When tetragonal PbTiO₃ is calculated with GGA-PBEsol, the Voigt–Reuss–Hill shear modulus is 46.76 GPa, the Young's modulus (Voigt–Reuss–Hill average) is 117.7 GPa, the stiffness matrix element C11 is 249.9 GPa, the stiffness matrix element C12 is 104.2 GPa, the stiffness matrix element C13 is 75.06 GPa and the stiffness matrix element C33 is 51.55 GPa. As measured, it has a Young's modulus of 81 GPa (298 K), a C11 of 237 GPa (tetragonal), a C12 of 101 GPa (single crystal, Brillouin scattering), a C13 of 70 GPa (tetragonal) and a C33 of 70 GPa (single crystal, Brillouin scattering).

We ran GGA-PBEsol on Ba₃ZrTi₂O₉ (Pmm2) and found that its average volume per atom is 13.5 Å^3/atom.

When GaAlAs₂ (P3m1) (external pressure of 0.5 GPa) is calculated with GW (G₀W₀@PBEsol), the calculated band-gap energy is 1.32 eV.

When zinc-blende CdS (F-43m) is calculated with HSE, the calculated smallest direct gap is 2.081 eV. Experiment gives it a band gap of 2.53 eV (zincblende).

When In₃P₂As (I4̄m2) is calculated with GFN1-xTB (tight binding), the Voigt–Reuss–Hill shear modulus is 20.87 GPa, the Young's modulus (Voigt–Reuss–Hill average) is 56.32 GPa, the stiffness matrix element C11 is 95.57 GPa, the stiffness matrix element C12 is 38.89 GPa, the stiffness matrix element C13 is 52.61 GPa and the stiffness matrix element C33 is 81.65 GPa.

We ran GGA-PBEsol on TiFeO₄ (C222) (uniaxially strained by +0.75% along [110]) and found that its density of electronic states g(E) within roughly 0.4 eV on either side of the Fermi level is 0.410 states/eV per atom, its highest spin moment of any atom is 2.148 μ_B, its E(ε) − E(0) is 0.191 meV per atom and its uniaxial stress (tension positive) is 1.101 GPa.

When Cu₂ScGaO₄ (P3̄m1) is calculated with LDA, the effective mass of electrons is 0.48 m0.

When TiZr₂S₆ (Immm) is calculated with WC, the density of electronic states g(E) within roughly 0.2 eV on either side of the Fermi level is 0.448 states/eV per atom, the spin polarization P close to the Fermi level is 54.99 % and the highest spin moment of any atom is 0.278 μ_B.

When TiZr2O6 (Immm) is calculated with HSE, the calculated smallest direct gap is 3.329 eV.

We ran r²SCAN on Mg₂SiO₄ (Pbam) and found that its volumetric mass density is 3.811 g/cm³, its average nearest-neighbor distance is 1.862 Å, its unit cell dimension a is 4.982 Å, its unit-cell parameter b is 8.772 Å, its lattice parameter c is 2.805 Å and its minimum pair distance r_min around Mg sites is 2.039 Å. In experiments on Mg2SiO4 (forsterite, Pnma), the density is 3.214 g/cm³ (at STP).

When SbScSe₂Te (R3m) is calculated with SevenNet-0+D3(BJ) (machine-learned potential) (remark: doubtful: it relaxed to a cell whose proportions differ from the given one's by over 8%), the B0 is 41 GPa.

When Au2PbP2 (Cmcm) is calculated with PET-OMat-S (machine-learned potential), the average volume per atom is 21.7 Å^3/atom. When Au2PbP2 (Cmcm) is measured, the volume is 20.64 Å³/atom (diffraction).

When a 2D sheet of Ga₆Te₃Se₂S (uniaxial ε = +1.5% along the shortest lattice translation) is calculated with r²SCAN, the E(ε) − E(0) is 1.573 meV per atom and the uniaxial stress as force per unit width (positive for tension) is 1.007 N/m.

We ran non-SCC DFTB (tight binding) on SiO2 (Ima2) (+1.5% uniaxial strain along [100]) and found that its E(ε) − E(0) is 0.457 meV per atom and its uniaxial stress (tension positive) is 0.643 GPa.

We ran SevenNet-l3i5 (machine-learned potential) on Ge₃Si₁₁ (Imm2) (external pressure of 6 GPa) and found that its average volume per atom is 19.8 Å^3/atom.

When LiTi₃Se₆ (P3̄m1) is calculated with MACE-MPA-0 (machine-learned potential) (remark: doubtful: it includes the strain energy of another functional's geometry), the formation energy from the elements is -1.15 eV/atom.